Simulation summary

Q: What does HSE06 give for orthorhombic WGeO4 [Pnna]?
A: The calculated smallest valence-to-conduction band gap at the same k-point is 1.991 eV.

Q: What does r2SCAN+D4 give for LiH3O2 [C2/m] (+1.5% biaxial strain in the (001) plane)?
A: The calculated smallest valence-to-conduction band gap at the same k-point is 5.742 eV.

Experimentally, InS (orthorhombic, Pnnm) at ambient pressure has a smallest direct gap of 2.58 eV (single crystal, 10 K, optical absorption).
Task: estimate the HSE06+D3 result for InS [P63/mmc] (at 8 GPa).
Answer: calculated smallest valence-to-conduction band gap at the same k-point 2.150 eV and hole conductivity effective mass (directional harmonic mean) 0.394 m_e

Q: What does HSE06 give for Mg2LaZnP3 [P63/mmc]?
A: The calculated smallest valence-to-conduction band gap at the same k-point is 2.071 eV and the hole conductivity effective mass (directional harmonic mean) is 0.303 m_e.

Task: estimate the PBE0 result for Ba3ZnAs2O [P4/mmm] (at 1 GPa).
Answer: calculated smallest valence-to-conduction band gap at the same k-point 1.790 eV and median optical excitation energy 5.731 eV

Q: What does HSE06+D3(BJ) give for triclinic C12H12N2Te2 [P-1]?
A: The calculated smallest valence-to-conduction band gap at the same k-point is 2.176 eV and the hole conductivity effective mass (directional harmonic mean) is 1.277 m_e.

Q: What does HLE17 give for monoclinic BaZrGeO5 [C2/c]?
A: The calculated smallest valence-to-conduction band gap at the same k-point is 4.291 eV.

Task: estimate the LDA result for C20H18 [C2] (+3.6% biaxial strain in the (001) plane).
Answer: calculated smallest valence-to-conduction band gap at the same k-point 3.096 eV

Task: estimate the HSE06 result for Ag2SiO3 [P212121].
Answer: calculated smallest valence-to-conduction band gap at the same k-point 2.044 eV

Q: What does HSE06 give for trigonal WInO4 (tungsten indium oxide) [P-3m1]?
A: The calculated smallest valence-to-conduction band gap at the same k-point is 5.232 eV.

Q: What does HSE06 give for trigonal Sn3HfS3Se5 [P3m1] (under biaxial strain of -1% in the (0001) plane)?
A: The calculated smallest valence-to-conduction band gap at the same k-point is 1.637 eV and the median optical excitation energy is 5.378 eV.

Task: estimate the HSE06+D3(BJ) result for monoclinic bismuth disulfide [C2/m].
Answer: calculated smallest valence-to-conduction band gap at the same k-point 1.930 eV

Task: estimate the mBJ result for tetragonal Na2TlNbO4 (sodium thallium niobium oxide) [I-42m].
Answer: calculated smallest valence-to-conduction band gap at the same k-point 4.980 eV

Task: estimate the GLLB-SC result for orthorhombic Br3F [Cmc2_1] (4 GPa).
Answer: calculated smallest valence-to-conduction band gap at the same k-point 2.770 eV

Q: What does HSE06+D3(BJ) give for tetragonal BaSb2Nb2O9 [I4/mmm]?
A: The calculated smallest valence-to-conduction band gap at the same k-point is 3.177 eV and the median optical excitation energy is 7.172 eV.

Q: What does HSE06+D3 give for monoclinic ordered Hf0.25Zr0.75Se3 [Cm] (-1.5% [010] uniaxial strain)?
A: The calculated smallest valence-to-conduction band gap at the same k-point is 1.214 eV, the total energy per atom referenced to zero strain is 2.165 meV/atom and the applied uniaxial stress (σ > 0 for tension) is -1.927 GPa.

Experiment gives PdS (P42/m) a band gap of 1.6 eV.
Task: estimate the HSE06 result for tetragonal palladium monosulfide.
Answer: calculated smallest valence-to-conduction band gap at the same k-point 1.086 eV

Task: estimate the LDA result for triclinic C6H10N4O [P-1] (1 GPa).
Answer: calculated smallest valence-to-conduction band gap at the same k-point 3.766 eV

Q: What does GW (G0W0@PBEsol) give for a 2D sheet of ordered Hf0.8Zr0.2Se2 (under an in-plane biaxial strain of +3%)?
A: The calculated smallest valence-to-conduction band gap at the same k-point is 2.570 eV.

Q: What does HSE06 give for ZnBeSeTe [P3m1]?
A: The calculated smallest valence-to-conduction band gap at the same k-point is 2.054 eV.

Q: What does HSE06 give for monoclinic Cd4MgS3Te2 [Cm]?
A: The calculated smallest valence-to-conduction band gap at the same k-point is 1.678 eV.

Task: estimate the LDA result for tetragonal CsAg2PS4 [I-42m].
Answer: calculated smallest valence-to-conduction band gap at the same k-point 1.735 eV

Experimentally, Sb2Se3 (phase not stated) has a smallest direct gap of 1.17 eV (polycrystal, stoichiometric).
Task: estimate the TM result for rhombohedral diantimony triselenide [R-3m] (remark: doubtful: the gap is so narrow that the bands may be crossed or inverted).
Answer: calculated smallest valence-to-conduction band gap at the same k-point 0.062 eV

Experimentally, C18H12 (C2/c) has an optical gap of 3.3 eV (20 K, transmission EELS).
Task: estimate the HSE06+D3 result for C18H12 [C2/c].
Answer: calculated smallest valence-to-conduction band gap at the same k-point 3.295 eV

In experiments on unstrained AgAlSe2 (chalcopyrite, I-42d), the band gap is 2.55 eV.
Q: What does r²SCAN give for chalcopyrite silver aluminium diselenide [I-42d] (-1.6% [110] uniaxial strain)?
A: The calculated smallest valence-to-conduction band gap at the same k-point is 1.786 eV.

In the lab, GaPO4 (P3121) shows a band gap of 7.1 eV.
Task: estimate the DD-RSH-CAM result for GaPO4 [P6222].
Answer: calculated smallest valence-to-conduction band gap at the same k-point 9.776 eV

Task: estimate the optPBE-vdW result for monoclinic SiGe5O12 [Cm] (3 GPa).
Answer: calculated smallest valence-to-conduction band gap at the same k-point 3.766 eV

Task: estimate the HSE06+D3(BJ) result for triclinic C34H30N4S2 [P-1].
Answer: calculated smallest valence-to-conduction band gap at the same k-point 1.295 eV

Task: estimate the rVV10 result for triclinic C10H5ClF2P2OS [P-1].
Answer: calculated smallest valence-to-conduction band gap at the same k-point 1.982 eV

Task: estimate the SOGGA11-X result for Ca2PbCl6 [P-31m] (+0.75% biaxial strain in the (0001) plane).
Answer: calculated smallest valence-to-conduction band gap at the same k-point 6.633 eV

Q: What does HSE06 give for monoclinic Cu2B2S2TeSe [C2]?
A: The calculated smallest valence-to-conduction band gap at the same k-point is 2.185 eV.

Q: What does HSE03 give for tetragonal Cs2AuH5 (cesium gold hydride) [I4mm] (under biaxial strain of -3% in the (001) plane, other dimensions fixed)?
A: The calculated smallest valence-to-conduction band gap at the same k-point is 2.007 eV and the hole conductivity effective mass (directional harmonic mean) is 1.288 m_e.